cubic BiCa₃O (space group Pm3̄m, no. 221) by DFT (r2SCAN) → mean atomic volume 22.8 Å^3/atom
orthorhombic sodium tetrachloropalladate (Na₂PdCl₄) (space group Cmmm, no. 65) by r²SCAN+rVV10 → mean atomic volume 23.1 Å^3/atom; vs measured: Na2PdCl4 (P4/ncc): volume = 24.56 Å³/atom (diffraction)
monoclinic Ir₂Y₄Li₃I₆ (space group Pm, no. 6) by r²SCAN+rVV10 → mean atomic volume 29.3 Å^3/atom
monoclinic SnCs₂H₂F₄ (space group C2/m, no. 12) by r²SCAN+rVV10 → mean atomic volume 18.4 Å^3/atom
triclinic GaAsP₂O₈ (space group P1, no. 1) by DFT (r2SCAN) → mean atomic volume 13.9 Å^3/atom
hexagonal ZrLiCl₃ (space group P6̄, no. 174) by r²SCAN+D4 → mean atomic volume 21.3 Å^3/atom
trigonal LiRbCl₂ (space group P3₁21, no. 152) by DFT (r2SCAN) → mean atomic volume 29.4 Å^3/atom
CaPtO3 (space group Cmcm) by hybrid DFT (HSE06) → mean atomic volume 11.3 Å^3/atom; vs measured: volume = 11.40 Å³/atom (diffraction)
Ta2CSe2 (space group P-3m1) by DFT (r2SCAN) → mean atomic volume 17.9 Å^3/atom
monoclinic Zn₂Ba₃As₄ (space group C2/m, no. 12) by DFT (r2SCAN) → mean atomic volume 28.1 Å^3/atom; vs measured: volume = 28.08 Å³/atom (296 K, diffraction)
tetragonal PdLi₂Na₂H₄ (space group I4/mmm, no. 139) by DFT (r2SCAN) → mean atomic volume 11.6 Å^3/atom
Dy3Hg2CdSn2 (space group Cmcm) by DFT (r2SCAN) → mean atomic volume 24.8 Å^3/atom
tetragonal VLiN₂ (space group I4̄2d, no. 122) by hybrid DFT (HSE06) → mean atomic volume 11.1 Å^3/atom
Ba2MoO5 (space group P21/c) by DFT (r2SCAN) → mean atomic volume 19.7 Å^3/atom
tetragonal GaInMg₅ (space group P4/mmm, no. 123) by DFT (r2SCAN) → mean atomic volume 22.0 Å^3/atom
trigonal KSbB₂O₆ (space group P3̄, no. 147) by DFT (r2SCAN) → mean atomic volume 14.0 Å^3/atom; vs measured: KSbB2O6 (Cc): volume = 12.15 Å³/atom (293 K, diffraction)
tetragonal BiHg₂Li₅ (space group P4/mmm, no. 123) by r²SCAN+rVV10 → mean atomic volume 18.4 Å^3/atom
orthorhombic Ga₅Zn₆Ca₃ (space group Immm, no. 71) by DFT (r2SCAN) → mean atomic volume 18.4 Å^3/atom
tetragonal Ga₇Ba (space group P4/mmm, no. 123) by DFT (r2SCAN) → mean atomic volume 21.1 Å^3/atom
trigonal potassium sodium hexafluorosilicate (KNaSiF₆) (space group P312, no. 149) by r²SCAN+rVV10 → mean atomic volume 14.7 Å^3/atom; vs measured: KNaSiF6 (Pnma): volume = 13.94 Å³/atom (diffraction)
monoclinic W₂AlGaO₈ (space group Cm, no. 8) by DFT (r2SCAN) → mean atomic volume 10.2 Å^3/atom
orthorhombic AlThGeSi (space group Cmcm, no. 63) by DFT (r2SCAN) → mean atomic volume 20.0 Å^3/atom
tetragonal GaHgBSe₄ (space group I4̄, no. 82) by r²SCAN+rVV10 → mean atomic volume 22.2 Å^3/atom
rhombohedral Li₄H₃ (space group R3m, no. 160) by rev-vdW-DF2 → mean atomic volume 9.6 Å^3/atom
orthorhombic TlCsBr₂ (space group Amm2, no. 38) by r²SCAN+rVV10 → mean atomic volume 38.2 Å^3/atom
orthorhombic ZnCs₂H₄ (space group Pnma, no. 62) by r²SCAN+rVV10 → mean atomic volume 20.6 Å^3/atom
tetragonal FeThP₂ (space group P4/nmm, no. 129) by DFT (r2SCAN) → mean atomic volume 18.1 Å^3/atom
tetragonal AgPd₅Se (space group P4/mmm, no. 123) by DFT (r2SCAN) → mean atomic volume 16.2 Å^3/atom
Y3Sn2Ge3 (space group Cmcm) by r²SCAN+rVV10 → mean atomic volume 23.3 Å^3/atom
CsGaSbBr7 (space group P21/m) by r²SCAN+rVV10 → mean atomic volume 34.9 Å^3/atom
orthorhombic ZnHgI₄ (space group Pban, no. 50) by vdW-DF-cx → mean atomic volume 37.8 Å^3/atom
rhombohedral AcKO₂ (space group R3̄m, no. 166) by r²SCAN+rVV10 → mean atomic volume 19.8 Å^3/atom